β-cristobalite silica [I-42d, No. 122], +3% shear strain between [110] and [001]; PET-OMat-S+D3(BJ) (machine-learned potential) (remark: without LO-TO splitting); top zone-centre optical mode 1083 1/cm [experimental value: unstrained SiO2 (P42/mnm): highest zone-centre phonon 966.2 cm⁻¹ (Raman)]
intermetallic WRuIr2 [I-4m2, No. 119]; HSE06 (remark: without LO-TO splitting); top zone-centre optical mode 187 1/cm
CdI2-type nickel dioxide, +1.5% uniaxial strain along [1-100]; rev-vdW-DF2 (remark: without LO-TO splitting); top zone-centre optical mode 628 1/cm
Ba3STe2 [P-3m1]; PBEsol (remark: without LO-TO splitting); top zone-centre optical mode 183 1/cm
magnesium cadmium mercury telluride MgCd2HgTe4 [P-42m, No. 111], at 1 GPa; MACE-MPA-0 (machine-learned potential) (remark: without LO-TO splitting); top zone-centre optical mode 227 1/cm
calcium zinc germanide CaZnGe [P6_3/mmc, No. 194]; PBEsol (remark: without LO-TO splitting); top zone-centre optical mode 239 1/cm
AsBa2Cl [P4/mmm, No. 123]; r²SCAN (remark: without LO-TO splitting); top zone-centre optical mode 158 1/cm
barium arsenide BaAs2 [P2_1/m, No. 11]; r²SCAN (remark: without LO-TO splitting); top zone-centre optical mode 237 1/cm
molybdenum palladium nickel germanide MoPdNi2Ge2 [P4mm, No. 99], -1% uniaxial strain along [001]; SevenNet-l3i5 (machine-learned potential) (remark: without LO-TO splitting); top zone-centre optical mode 281 1/cm
GeLi2Se2Te [Imm2, No. 44]; PBEsol (remark: without LO-TO splitting); top zone-centre optical mode 368 1/cm
yttrium cobalt silicide YCoSi [P4/nmm, No. 129]; HISS (remark: doubtful: it relaxed to a cell whose proportions differ from the given one's by over 8%; without LO-TO splitting); top zone-centre optical mode 317 1/cm
PtS3SeTi [P3m1, No. 156], -0.8% biaxial strain in the (0001) plane; r2SCAN+D3(BJ) (remark: without LO-TO splitting); top zone-centre optical mode 370 1/cm
KTaF6 (potassium hexafluorotantalate) [R-3, No. 148]; PBEsol (remark: without LO-TO splitting); top zone-centre optical mode 683 1/cm
vanadium molybdenum carbide V4MoC4 [I4/m, No. 87]; HSE06 (remark: without LO-TO splitting); top zone-centre optical mode 763 1/cm
intermetallic Nb4Ni [C2/m, No. 12]; HSE06 (remark: without LO-TO splitting); top zone-centre optical mode 234 1/cm
TaO [Fm-3m], on the lattice of TaC; r²SCAN (remark: without LO-TO splitting); top zone-centre optical mode 203 1/cm
intermetallic MgCdInBi [Pmmm, No. 47], -1.6% uniaxial strain along [001]; MACE-MPA-0 (machine-learned potential) (remark: doubtful: it relaxed to a cell whose proportions differ from the given one's by over 8%; without LO-TO splitting); top zone-centre optical mode 151 1/cm
wurtzite magnesium telluride, -3% uniaxial strain along [11-20]; HSE06 (remark: without LO-TO splitting); top zone-centre optical mode 269 1/cm
epsilon-bismuth oxide [Pccn, No. 56], -3% biaxial strain in the (100) plane; PBEsol (remark: without LO-TO splitting); top zone-centre optical mode 595 1/cm
AgB2LiSe4 [I-4, No. 82], on the lattice of LiAgB2S4; MACE-MPA-0 (machine-learned potential) (remark: without LO-TO splitting); top zone-centre optical mode 683 1/cm
KGaSn [P63/mmc]; PET-MAD-S 1.6+D3(BJ) (machine-learned potential) (remark: without LO-TO splitting); top zone-centre optical mode 235 1/cm
yttrium zinc nickel germanide YZnNiGe2 [I-4m2, No. 119]; SevenNet-0 (machine-learned potential) (remark: without LO-TO splitting); top zone-centre optical mode 218 1/cm
intermetallic PtRhAl2 [I4/mmm, No. 139]; vdW-DF2 (remark: without LO-TO splitting); top zone-centre optical mode 284 1/cm
AlTe [Fm-3m]; PET-OMAD-S (machine-learned potential) (remark: without LO-TO splitting); top zone-centre optical mode 160 1/cm